DFT results

## Ti2CoN2 (I4/mmm, no. 139)
DFT (PBEsol) results
remark: doubtful
highest spin magnetic moment among all atomic sites: 0.631 Bohr magnetons

## B4Al2PSb5 (P3m1, no. 156)
PET-OMAD-S (machine-learned potential) results
second-order elastic constant C44: 41.61 GPa
VRH Poisson's ratio: 0.254
empirically estimated Vickers hardness: 7.288 GPa
vL (polycrystal): 5.338 km s⁻¹
vt (polycrystal): 3.064 km s⁻¹
Debye temperature from elastic constants: 374.3 K

## Mo2ReSnS8 (Amm2, no. 38)
HSE06+D3(BJ) results
average DOS within approximately ±0.4 eV of the Fermi level: 0.203 states/eV per atom

## L12 titanium trialuminide, -2% uniaxial strain along [110]
DFT (r2SCAN) results
average DOS within approximately ±0.2 eV of the Fermi level: 0.545 states/eV per atom
avg. Fermi velocity vF: 5.385 10⁵ m/s
strain energy Es: 4.301 meV/atom
uniaxial normal stress (compression negative): -4.544 GPa

## AlAsO4 (C2221), -1% biaxial strain in the (001) plane
SevenNet-l3i5 (machine-learned potential) results
volume per atom: 16.0 Å^3/atom
observed: unstrained AlAsO4 (P3121): volume = 13.68 Å³/atom (diffraction)

## lanthanum disilicate (C2/m, no. 12)
DFT (r2SCAN) results
volume per atom: 14.7 Å^3/atom
observed: La2Si2O7 (P-1): volume = 13.17 Å³/atom (diffraction)

## V2WO8 (P1, no. 1), Cm order with 50% unlike pairs
DFT (PBEsol) results
theoretical VBM–CBM gap: 0.35 eV

## TiMo3Se2Te6 (P3m1)
rev-vdW-DF2 results
average DOS within approximately ±0.4 eV of the Fermi level: 0.333 states/eV per atom

## Cu2TeSe6 (P-31m, no. 162), on the lattice of Pd2TeSe6
PBEsol+DMFT results
theoretical VBM–CBM gap: 0.00 eV

## Ba2C3 (Pnnm, no. 58)
PBEsol+D3 results
formation energy from the elements: 0.03 eV/atom

## Mg3Pd3P4 (P-43m, no. 215)
DFT-LDA results
volume per atom: 18.2 Å^3/atom

## Pt3Ag7 (C2/m, no. 12), -0.75% biaxial strain in the (001) plane
hybrid DFT (HSE06) results
average DOS within approximately ±0.2 eV of the Fermi level: 0.256 states/eV per atom

## FeNi5 (P4/mmm), +2% biaxial strain in the (001) plane
DFT (PBEsol) results
average DOS within approximately ±0.2 eV of the Fermi level: 1.289 states/eV per atom
spin polarisation in the vicinity of the Fermi level: -72.56 %
highest spin magnetic moment among all atomic sites: 2.633 Bohr magnetons
strain energy Es: 7.036 meV/atom
average of the two in-plane principal stresses (tension taken as positive): 5.145 GPa

## Cr6CoAl (P4/mmm, no. 123)
SevenNet-l3i5 (machine-learned potential) results
Hill-averaged shear modulus GH: 14.05 GPa
aggregate Young's modulus Y (VRH): 41.12 GPa
second-order elastic constant C11: 216.7 GPa
second-order elastic constant C12: 143.7 GPa
second-order elastic constant C13: 183.4 GPa
second-order elastic constant C33: 249.4 GPa

## D022 NbPd3 (I4/mmm), -2.4% biaxial strain in the (001) plane
DFT (PBEsol) results
volume per atom: 14.6 Å^3/atom
observed: unstrained NbPd3 (I4/mmm): volume = 14.90 Å³/atom (diffraction)

## BaV3O8 (P2_1/m, no. 11)
SevenNet-0 (machine-learned potential) results
volume per atom: 14.3 Å^3/atom